First-principles data

r²SCAN run on HfTiN in Pmn2_1, No. 31, V_N^{×}, under nitrogen-rich conditions finished: defect formation enthalpy ΔHf = 4.25 eV
r2SCANh run on RbZn7Sc15HfO32 in Cm, No. 8 finished: density = 4.62 g/cm³, decomposition energy (negative if stable) = 70 meV atom⁻¹
HSE06 run on Ca2PbF6 in P-6 finished: calculated band-gap energy = 5.14 eV
RPBE run on B20 CoSi in P213, (100) surface finished: energy of carbon adsorption with the revised Perdew–Burke–Ernzerhof (RPBE) functional = 3.02 eV
r2SCAN+rVV10 run on Os2As2TeSe in P2_1, No. 4 finished: bulk modulus B = 154 GPa
GGA-PBEsol run on antiferroelectric orthorhombic lead hafnate, compare: mixture finished: volume calculated with the PBEsol functional = 13.92 Å3/atom, PBEsol formation energy = -2.571 eV/atom [lab value: volume = 13.97 Å³/atom (diffraction)]
HSE06 run on SrCaU2O8 in C2/m finished: calculated band-gap energy = 3.65 eV
GGA-PBEsol run on Fe3Sn2Ge in P6/mmm finished: maximum atomic magnetic moment μ_max = 1.49 μB, saturation magnetic polarisation Js = 0.00 T, absolute DOS spin polarization at EF = 0.00 %, magnetic energy difference ΔE = E_other − EFM (lowest-energy other order) = -10 meV per magnetic atom
r²SCAN run on PbSm2ZrO7 in P4122 finished: ΔEf = -3.04 eV/atom
r2SCANh run on Cu15IrB16Se16S16 in P1, No. 1 finished: total magnetic moment per atom = 0.00 μ_B/atom
r2SCANh run on Pb2Lu5Ta17O54 in P1 finished: total magnetic moment per atom = 0.00 μ_B/atom
HSE06 run on HfSnO4 in P2/c, No. 13 finished: calculated band-gap energy = 5.26 eV